{"compound": "rhombohedral barium titanate", "space_group": "R3m, no. 160", "method": "PET-OMAD-S (machine-learned potential)", "cell volume per atom [Å^3/atom]": 13, "measured": "volume = 12.84 Å³/atom (diffraction)"}
{"compound": "ordered Cd₀.₅Zn₀.₅O", "space_group": "P3m1, no. 156", "method": "LDA", "E − E(P4̄m2) [meV per atom]": 20.97}
{"compound": "SnBi₂Te₄", "space_group": "Cmme, no. 67", "method": "PBE", "enthalpy of formation [eV atom⁻¹]": -0.1, "measured": "SnBi2Te4 (R-3m): formation enthalpy = -170.5 kJ/mol (298 K, EMF)"}
{"compound": "ordered Ba₀.₅Sr₀.₅TiO₃", "space_group": "P4mm, no. 99", "system": "+2% biaxial strain in the (110) plane", "method": "PBEsol", "cell volume per atom [Å^3/atom]": 13}
{"compound": "L10 NiFe", "space_group": "P4/mmm, no. 123", "system": "-1.5% biaxial strain in the (001) plane", "method": "PBE", "total magnetic moment per atom [Bohr magnetons per atom]": 1.5, "measured": "unstrained Fe0.5Ni0.5 (alloy, Fm-3m): saturation moment per atom = 1.69 μB (experimental value quoted from Swartzendruber et al.)"}
{"compound": "TaMoN₂", "space_group": "Imm2, no. 44", "system": "+2.4% uniaxial strain along [010]", "method": "PBEsol", "cell volume per atom [Å^3/atom]": 10}
{"compound": "PbZnS₂", "space_group": "R3̄m, no. 166", "method": "rev-vdW-DF2", "enthalpy of formation [eV atom⁻¹]": -0.6}
{"compound": "Ta₃WC₄", "space_group": "Pm3̄m, no. 221", "method": "PBEsol", "cell volume per atom [Å^3/atom]": 11}
{"compound": "PdNi₃Ge₂Si₂", "space_group": "Pm, no. 6", "system": "+1.5% biaxial strain in the (010) plane, other dimensions held", "method": "LDA", "D(E) averaged from about 0.2 eV below to about 0.2 eV above EF [states/eV per atom]": 0.320}
{"compound": "Ru₂Ni", "space_group": "C2/m, no. 12", "system": "-0.5% biaxial strain in the (001) plane", "method": "PBE", "computed E_gap [eV]": 0.0}
{"compound": "ZrPb₃C₄", "space_group": "Pm, no. 6", "system": "at 3 GPa", "method": "PBE", "cell volume per atom [Å^3/atom]": 17}
{"compound": "Pb2HfNbO6", "space_group": "Pmm2", "method": "SevenNet-0 (machine-learned potential)", "lowest optical-branch frequency at the BZ center (negative for an imaginary mode) [cm⁻¹]": -38.10}
{"compound": "GaVCGe", "space_group": "R3m, no. 160", "method": "revPBE", "D(E) averaged from about 0.2 eV below to about 0.2 eV above EF [states/eV per atom]": 0.618, "mean magnitude of the group velocity on the Fermi surface [10⁵ m/s]": 4.069}
{"compound": "Fe₃Pd₅", "space_group": "Pm, no. 6", "method": "EAM (force field)", "lowest optical-branch frequency at the BZ center (negative for an imaginary mode) [cm⁻¹]": 66.61}
{"compound": "MoNi", "space_group": "P4/mmm, no. 123", "system": "-0.8% biaxial strain in the (001) plane", "method": "MACE-MPA-0 (machine-learned potential)", "strain energy per atom [meV per atom]": 1.888, "average of the two in-plane principal stresses (tension taken as positive) [GPa]": -2.927}
{"compound": "Li₂ScNbRh₄", "space_group": "R3̄m, no. 166", "method": "PBEsol", "remark": "doubtful: it includes the strain energy of another functional's geometry", "enthalpy of formation [eV atom⁻¹]": -0.5}